Compound; Space group; System; Method; Remark; Result; measured
Co3PdNi4; C2/m; -; AM05; -; "D(E) averaged from about 0.2 eV below to about 0.2 eV above EF 1.141 states/eV per atom; degree of spin polarisation around EF -71.92 %; highest spin magnetic moment among all atomic sites 1.716 μB"; -
Ba3SiF2; Immm; -; PBEsol; -; D(E) averaged from about 0.2 eV below to about 0.2 eV above EF 0.291 states/eV per atom; -
Lu4SbSe3; I4/mmm, tetragonal; -; HSEsol; -; D(E) averaged from about 0.2 eV below to about 0.2 eV above EF 0.349 states/eV per atom; -
Ni; Pm-3n, cubic; -; MS-PBEl; -; "D(E) averaged from about 0.2 eV below to about 0.2 eV above EF 1.263 states/eV per atom; degree of spin polarisation around EF -76.81 %; highest spin magnetic moment among all atomic sites 0.748 μB"; Ni (Fm-3m): ordered moment 0.6 μB (for Ni, reduced to saturation at 0 K)
Mg2CdY3Cu3; Amm2; -1.5% biaxial strain in the (001) plane; r2SCAN; -; "D(E) averaged from about 0.2 eV below to about 0.2 eV above EF 0.743 states/eV per atom; strain energy per atom 3.373 meV atom⁻¹; average in-plane stress (σxx + σyy)/2 (tensile > 0) -1.634 GPa"; -
CoPtNi3Al3; Amm2; +1.5% biaxial strain in the (010) plane; BEEF-vdW; -; D(E) averaged from about 0.2 eV below to about 0.2 eV above EF 0.626 states/eV per atom; -
BiLu5Se4; Immm, orthorhombic; keeping the Sc5BiSe4 lattice; PBEsol; -; "D(E) averaged from about 0.2 eV below to about 0.2 eV above EF 0.383 states/eV per atom; Voigt–Reuss–Hill shear modulus 43.95 GPa; Young's modulus E in the Hill approximation 117.5 GPa; Hill-averaged Poisson ratio 0.337; longitudinal wave velocity of the polycrystalline aggregate 4.016 km/s; S-wave velocity of the polycrystalline material 1.990 km/s"; -
Ni2Ru3La; P6/mmm, hexagonal; -; LAK; -; D(E) averaged from about 0.2 eV below to about 0.2 eV above EF 1.107 states/eV per atom; -
Fe2Si; P-3m1, trigonal; -0.8% [0001] uniaxial strain; LDA; -; "D(E) averaged from about 0.2 eV below to about 0.2 eV above EF 0.635 states/eV per atom; degree of spin polarisation around EF 38.29 %; highest spin magnetic moment among all atomic sites 2.408 μB; magnetocrystalline anisotropy K per atom (K > 0 for an easy axis) -0.051 meV atom⁻¹; magneto-crystalline anisotropy energy (MAE) per volume (positive values favour an easy axis) -0.807 MJ/m³; atomic orbital magnetic moment (most magnetic element) 0.015 μB"; -
BaSbAs; P21/m, monoclinic; +1% [001] uniaxial strain; PBEsol; doubtful; D(E) averaged from about 0.2 eV below to about 0.2 eV above EF 0.320 states/eV per atom; -
BiCo3; I4/mmm, tetragonal; -; LDA+SOC; -; "D(E) averaged from about 0.2 eV below to about 0.2 eV above EF 1.384 states/eV per atom; highest spin magnetic moment among all atomic sites 1.274 μB; highest atom-resolved orbital moment mL in absolute value 0.127 μB"; -
AgTi2; I4/mmm, tetragonal; +0.75% [100] uniaxial strain; WC; -; "D(E) averaged from about 0.2 eV below to about 0.2 eV above EF 0.689 states/eV per atom; average vF 3.309 10⁵ m/s"; -
AlMo4GeC2; P-6m2, hexagonal; (10-10) in-plane biaxial strain of +1.2%; PBEsol; -; "D(E) averaged from about 0.2 eV below to about 0.2 eV above EF 0.572 states/eV per atom; strain energy per atom 4.588 meV atom⁻¹; average in-plane stress (σxx + σyy)/2 (tensile > 0) 4.543 GPa"; -
AlPd7; I4/mmm, tetragonal; (001) in-plane biaxial strain of -0.8%; SCAN+rVV10; -; D(E) averaged from about 0.2 eV below to about 0.2 eV above EF 1.036 states/eV per atom; -
Al4CoPt5; P4/mmm, tetragonal; -; PBEsol; -; "D(E) averaged from about 0.2 eV below to about 0.2 eV above EF 0.711 states/eV per atom; degree of spin polarisation around EF -44.87 %; highest spin magnetic moment among all atomic sites 1.812 μB"; -
BiSnCaBaO6; F-43m, cubic; at p = 12 GPa; LDA; -; D(E) averaged from about 0.2 eV below to about 0.2 eV above EF 0.099 states/eV per atom; -
Y2C electride; R-3m, rhombohedral; sheared by +3.38% between the [11-20] and [0001] axes; MS2; -; "D(E) averaged from about 0.2 eV below to about 0.2 eV above EF 0.781 states/eV per atom; average vF 2.032 10⁵ m/s"; -
Ba2Ag4InSn3; P-4m2; -; r2SCAN; -; "D(E) averaged from about 0.2 eV below to about 0.2 eV above EF 0.450 states/eV per atom; Voigt–Reuss–Hill shear modulus 20.65 GPa; Young's modulus E in the Hill approximation 54.87 GPa; stiffness matrix element C11 89.62 GPa; stiffness matrix element C12 21.02 GPa; stiffness matrix element C13 45.26 GPa"; -
Sr2Pt; R-3m; -; PBEsol; -; "D(E) averaged from about 0.2 eV below to about 0.2 eV above EF 0.393 states/eV per atom; average vF 4.700 10⁵ m/s"; -
ZnBaSb2; P4/nmm, tetragonal; (001) in-plane biaxial strain of +1.6%; HSE12s; doubtful; D(E) averaged from about 0.2 eV below to about 0.2 eV above EF 0.112 states/eV per atom; -
Cu2Pt5Zr; I4/mmm, tetragonal; -; r2SCAN; -; "D(E) averaged from about 0.2 eV below to about 0.2 eV above EF 0.440 states/eV per atom; Voigt–Reuss–Hill shear modulus 81.99 GPa; Young's modulus E in the Hill approximation 219.2 GPa; stiffness matrix element C11 325.3 GPa; stiffness matrix element C12 156.4 GPa; stiffness matrix element C13 198.0 GPa"; -
V5C3P2; R-3m, rhombohedral; -; r2SCAN; -; D(E) averaged from about 0.2 eV below to about 0.2 eV above EF 0.578 states/eV per atom; -
Al4Nb; I4/m, tetragonal; -; mBEEF; -; D(E) averaged from about 0.2 eV below to about 0.2 eV above EF 0.500 states/eV per atom; -
Ni3Mn3Fe; R3m, rhombohedral; +1.6% strain along the [0001] axis, no transverse cell relaxation; r2SCAN; -; "D(E) averaged from about 0.2 eV below to about 0.2 eV above EF 1.501 states/eV per atom; strain energy per atom 4.078 meV atom⁻¹; uniaxial stress (tension positive) 7.653 GPa"; -